Computed values

HSE06 run on tetragonal BaO2 in I4/mmm finished: theoretical lowest direct bandgap = 3.85 eV
HSE06 run on monoclinic silver orthovanadate finished: theoretical lowest direct bandgap = 2.45 eV
HSE06+D3 run on TiSnS3 in #62 finished: theoretical lowest direct bandgap = 0.61 eV, theoretical fundamental gap including spin–orbit effects = 0.59 eV, calculated density = 4.35 g/cm³, formation energy ΔEcp relative to the most competing phases = 8 meV atom⁻¹
HSE06 run on olivine-type LiScSiO4 finished: theoretical lowest direct bandgap = 6.65 eV
HSE06 run on ErFeO3 in Pnma (remark: 4f levels left out) finished: theoretical lowest direct bandgap = 3.64 eV [expt.: ErFeO3 (Pnma): band gap = 2.1 eV (nanostructure)]
HSE06+D3 run on Mg2In2Se5 in #164 finished: theoretical lowest direct bandgap = 1.60 eV, theoretical fundamental gap including spin–orbit effects = 1.46 eV, calculated density = 5.07 g/cm³, formation energy ΔEcp relative to the most competing phases = 10 meV atom⁻¹
HSE06 run on SrAlSiN3 in #4 finished: theoretical lowest direct bandgap = 4.76 eV, theoretical fundamental gap including spin–orbit effects = 4.63 eV, calculated density = 4.20 g/cm³, formation energy ΔEcp relative to the most competing phases = 6 meV atom⁻¹ [expt.: SrAlSiN3 (orthorhombic, Cmc21): density = 4.145 g/cm³ (calculated from X-ray cell)]
HSE06 run on magnesium hafnate (MgHfO3) in #148 finished: theoretical lowest direct bandgap = 6.77 eV
HSE06 run on ZnGeTeO6 in #102 finished: theoretical lowest direct bandgap = 2.65 eV
HSE06 run on monoclinic AlNbO4 in C2/m finished: theoretical lowest direct bandgap = 5.36 eV
HSE06 run on 4H-carborundum finished: theoretical lowest direct bandgap = 4.38 eV, calculated density = 3.24 g/cm³, formation energy ΔEcp relative to the most competing phases = -276 meV atom⁻¹ [expt.: density = 3.2 g/cm³ (4H); SiC (cubic, F-43m): smallest direct gap = 6.0 eV (300 K)]
HSE06 run on PtICl in #166 finished: theoretical lowest direct bandgap = 2.23 eV